DFT results

With r2SCAN, we obtain for TiTe (space group P63/mmc) a N(E$_F$) including spin-orbit coupling of 0.47 per eV per atom. With HSE06, we obtain for SrY$_2$PtO$_5$ (space group P4/mbm) a calculated E$_g$ (direct) of 4.28 eV, a calculated electronic band gap E$_g$ with SOC included of 4.01 eV and a calculated spin-orbit-corrected direct band-gap energy of 4.10 eV. Calculations on Rh$_3$PdPt$_4$ (space group I4/mmm) with r2SCAN yield a rhodium 4d density of states at the Fermi energy per eV per rhodium atom of 1.81, a palladium 4d density of states at the Fermi energy per eV per palladium atom of 1.00 and a platinum 5d density of states at the Fermi energy per eV per platinum atom of 1.15. With r2SCAN+rVV10, we obtain for C$_4$H$_2$ClN$_3$O$_2$ (space group Pna2$_1$) an E above hull of 512 meV per atom, a cohesive energy of 4.78 eV per atom and a density of 1.90 g/cm3. Calculations on ordered SrMg$_{0.5}$Zn$_{1.5}$ (space group Imm2) with r2SCAN yield an average Bader charge of Sr of 1.32 e, an average Bader charge of Mg of 0.73 e and an average Bader charge of Zn of -1.12 e. With HSE06, we obtain for Cs$_2$LiScBr$_6$ (space group R$\bar{3}$m) a calculated energy gap of 4.42 eV. With r2SCAN, we obtain for NbMn$_2$Pd$_8$ (space group C2/m) an average Bader charge of Nb of 1.54 e, an average Bader charge of Mn of 0.87 e and an average Bader charge of Pd of -0.41 e. Calculations on ZnSc$_{2}$B$_{6}$ (space group Pbam, No. 55) with r2SCAN yield a scandium 3d density of states at the Fermi energy per eV per scandium atom of 0.43, a zinc 3d density of states at the Fermi energy per eV per zinc atom of 0.030 and a boron 2p density of states at the Fermi energy per eV per boron atom of 0.11. With r2SCAN, we obtain for Nb$_4$Rh$_5$Ir (space group P$\bar{1}$) a niobium 4d occupation number per atom of 4.1, a Nb 4d-band center vs. E$_F$ (occupied states) of -2.84 eV, a rhodium 4d occupation number per atom of 8.2, a Rh 4d-band center vs. E$_F$ (occupied states) of -3.04 eV, an iridium 5d occupation number per atom of 7.9 and an Ir 5d-band center vs. E$_F$ (occupied states) of -3.47 eV. Calculations on manganese (Mn) (space group C2/m) with r2SCAN yield a free-carrier plasma frequency of 4.50 eV, an rms band velocity at the Fermi level of 4.17 ×10⁵ m/s, a ρ$_0$ × λ of 10.9 ×10⁻¹⁶ Ω m², a minimum plasma energy ħω_p of 2.10 eV, a largest intraband plasma frequency of 5.51 eV and a ρλ product along the best axis of 7.96 ×10⁻¹⁶ Ω m². With r2SCAN, we obtain for Li$_4$NCl (space group R$\bar{3}$m) a m$_h$* (ab plane) of 0.98 m_e. Calculations on La$_2$AuGa (space group P2$_1$/m) with r2SCAN yield a V$_{zz}$(Ga) of 2.58 ×10²¹ V/m², a η of the EFG at Ga of 0.84, an absolute value of eQV_zz/h at the gallium nucleus of 10.7 MHz and a max. NQR freq. (Ga) of 5.94 MHz. Calculations on NaSrIrCl$_6$ (space group P$\bar{3}$1c) with r2SCAN+rVV10 yield an average Bader charge of Na of 0.89 e, an average Bader charge of Sr of 1.63 e, an average Bader charge of Ir of 1.06 e and an average Bader charge of Cl of -0.60 e. With r2SCAN+rVV10, we obtain for TlAm2Cl6 (space group P-31m) a net spin moment of 1.44 μ_B/atom. With r2SCAN, we obtain for ThCoGa (space group P$\bar{6}$2m) a compression modulus of 118 GPa. With r2SCAN, we obtain for La$_2$Ni$_{12}$P$_7$ (space group P$\bar{6}$) a N(E$_F$) of 0.44 per eV per atom. Calculations on Mn2Ni9Zn (space group P4/mmm) with r2SCAN yield a ρλ figure of merit along the worst transport axis of 12.7 ×10⁻¹⁶ Ω m² and a current spin polarisation P of 43 %. With r2SCAN, we obtain for Ag$_6$Zn (space group R$\bar{3}$m) an Ag–Zn nearest-neighbor distance of 2.74 Å and an Ag–Ag nearest-neighbor distance of 2.77 Å. Calculations on Ba$_4$PuCl$_{10}$ (space group I4/m) with r2SCAN+rVV10 yield a calculated energy gap of 0.60 eV. Calculations on ordered Hf$_{0.75}$Zr$_{0.25}$As$_{0.5}$P$_{0.5}$ (space group P3m1) with r2SCAN yield an atomic volume of 18.9 Å^3/atom. Calculations on CaLa2ZrAs4 (space group P2/m) with r2SCAN+rVV10 yield an elastic constant C$_{44}$ of 60.6 GPa, an elastic constant C$_{55}$ of 60.7 GPa, an elastic constant C$_{66}$ of 48.6 GPa, an elastic constant C$_{15}$ of -21.2 GPa, an elastic constant C$_{25}$ of 20.5 GPa and an elastic constant C$_{35}$ of -2.2 GPa. Calculations on K$_3$In$_3$OsO$_8$ (space group R$\bar{3}$m) with r2SCAN yield a net spin moment of 0.00 μ_B/atom. With HSE06, we obtain for m-silver dimolybdate a calculated energy gap of 3.18 eV. When Ag2Mo2O7 (P-1) is measured, the band gap is 2.63 eV (diffuse reflectance). Calculations on Ti$_2$VTe$_6$ (space group C2/m) with r2SCAN+rVV10 yield a net spin moment of 0.00 μ_B/atom. Calculations on KV4O8 (space group C2/m) with HSE06 yield a maximum absolute site-projected moment within V spheres of 1.45 μ_B. With r2SCAN, we obtain for ScRh$_2$In (space group P4/mmm) a scandium 3d occupation number per atom of 1.7, a Sc 3d-band center vs. E$_F$ (occupied states) of -2.87 eV, a rhodium 4d occupation number per atom of 8.5, a Rh 4d-band center vs. E$_F$ (occupied states) of -2.66 eV, an indium 5s occupation number per atom of 1.0 and an In 5s-band center vs. E$_F$ (occupied states) of -6.95 eV. With HSE06, we obtain for AcBiOSe$_2$ (space group P4/nmm) a calculated E$_g$ (direct) of 1.03 eV, a calculated electronic band gap E$_g$ with SOC included of 0.48 eV and a calculated spin-orbit-corrected direct band-gap energy of 0.48 eV. Calculations on Ca3Zn2Ga3 (space group Cmcm) with r2SCAN yield a free-carrier plasma frequency of 3.59 eV, an rms band velocity at the Fermi level of 4.55 ×10⁵ m/s, a ρ$_0$ × λ of 18.9 ×10⁻¹⁶ Ω m², a minimum plasma energy ħω_p of 2.89 eV, a largest intraband plasma frequency of 4.53 eV and a ρλ product along the best axis of 11.7 ×10⁻¹⁶ Ω m². With r2SCAN, we obtain for LaPtSi3 (space group I4mm) an avg. Im ε$_{inter}$ for λ from 800 to 2500 nm of 27. With r2SCAN+rVV10, we obtain for SrLa$_2$Bi$_2$ (space group P4/mbm) a bismuth 6p occupation number per atom of 3.9 and a Bi 6p-band center vs. E$_F$ (occupied states) of -2.29 eV. Calculations on Li$_2$MgUS$_4$ (space group P2/m) with r2SCAN yield a m$_h$* along b of 0.61 m_e and a m*$_h$ (∥ [101]) of 13 m_e. Calculations on Sr2AgCuF8 (space group P-1) with r2SCAN+U yield a calculated E$_g$ (direct) of 1.99 eV.